LiSr2Fe2N3 (C2/c, #15), (111) face / r2SCAN meta-GGA / E_surf 0.79 J/m^2
ordered SnTe0.75S0.25 (Pmn21, #31) / BSE on r2SCAN / linear dichroism in S K-edge XAS 0.06 Mb / BSE depth of the lowest-energy S K-edge XAS peak below the CBM -1.4 eV
Sc2SeS2 (C2/m, #12), temperature: 300, bands: hse06, carriers: holes, doping: 19 / r2SCAN's bands fitted to HSE06's (with spin-orbit coupling) / band gap used in the calculation (HSE06 with spin-orbit coupling) 1.51 eV
Ga4V2O9 (P-3c1, #165) / r2SCAN meta-GGA / maximum local magnetic moment 1.51 μ_B / saturation magnetisation μ_0M_s 0.00 T / energy of the lowest non-ferromagnetic order relative to the ferromagnetic state -2 meV per magnetic atom
rutile palladium(IV) oxide, (110) face / r2SCAN meta-GGA / work function Φ 7.24 eV
Nb4W5 (I4/mmm, #139) / r2SCAN meta-GGA / hyperbolic window width ΔE 0.00 eV / C* 3 / lightness in CIE L*a*b* colour space 79.9 / a* 2 / b* 2 / lowest plasma energy Ep over electric-field directions 6.45 eV
CaGa2Sb2O7 (R32) / TASK / calculated Eg,dir^TASK − Eg,fund^TASK 0.17 eV
Li3AsO4 (Pmn21) / r2SCAN meta-GGA / formation energy per atom -2.09 eV atom⁻¹ [experiment: formation enthalpy -1702 kJ/mol (298 K, Barin's thermochemical tables)]
AlZr4N3 (P63/mmc, #194), (10-10) face / r2SCAN meta-GGA / work function Φ 3.08 eV
ZrNb3 (Immm, #71), (013) face / r2SCAN meta-GGA / work function Φ 3.62 eV
Cd2Sb2AsI (C2/c, #15), (110) face / r2SCAN+rVV10 / E_surf 0.39 J/m^2
C15b Laves phase CaMgNi4, (111) face / r2SCAN meta-GGA / E_surf 1.51 J/m^2
MgSc2O4 (Fd-3m) / r2SCAN meta-GGA / theoretical density 3.55 g/cm3 / formation energy ΔEcp relative to the most competing phases 47 meV per atom / atomisation energy per atom 6.57 eV atom⁻¹
CaIn (I4/mmm, #139), (101) face / r2SCAN+rVV10 / E_surf 0.79 J/m^2
Ba2As (I4/mmm, #139) / HSE06, intrinsic part, bands filled at 300 K (remark: without its moments, two meshes differ by 11) / σSH (HSE06, spin ∥ spin current) 7 ħ/e S/cm
YbSi2 (ytterbium disilicide) (P6/mmm, #191) / r2SCAN meta-GGA / magnetic moment per atom 0.00 μ_B/atom
CoPt3O6 (Cmmm, #65) / HSE06 hybrid DFT / calculated E_gap 1.28 eV
Fe9O10 (P-1, #2) / r2SCAN+U with independent particles and r2SCAN+U's gap, where absorption reaches 1 per μm (remark: by direct transitions alone, 0.13 eV above the indirect gap) / absorption onset (α = 1 μm⁻¹) 1.30 eV
La2Pd4Cu3 (Cmce, #64), (041) face / r2SCAN meta-GGA / E_surf 1.16 J/m^2
h-yttrium indate / MPB, on r2SCAN with the gap of HSE06 / minimum pitch between two waveguides at 450 nm 825 nm
AgIn2AsS2 (I-4m2) / HSE06 hybrid DFT / calculated E_gap 0.80 eV
MnAl2Si (P63/mmc) / r2SCAN, with independent particles / 365 nm k value of the film 2.22 / thin-film refractive index (n) at λ = 365 nm 4.40
Ca3UO6 (R-3) / HSE06 hybrid DFT (remark: without LO-TO splitting) / highest phonon wavenumber at q = 0 (without LO–TO splitting) 754 1/cm
Zr2Co2In (P4/mbm, #127) / r2SCAN meta-GGA / maximum local magnetic moment 1.40 μ_B / saturation magnetisation μ_0M_s 0.00 T / spin polarization ratio at the Fermi energy (absolute value) 0.00 % / energy of the lowest non-ferromagnetic order relative to the ferromagnetic state -32 meV per magnetic atom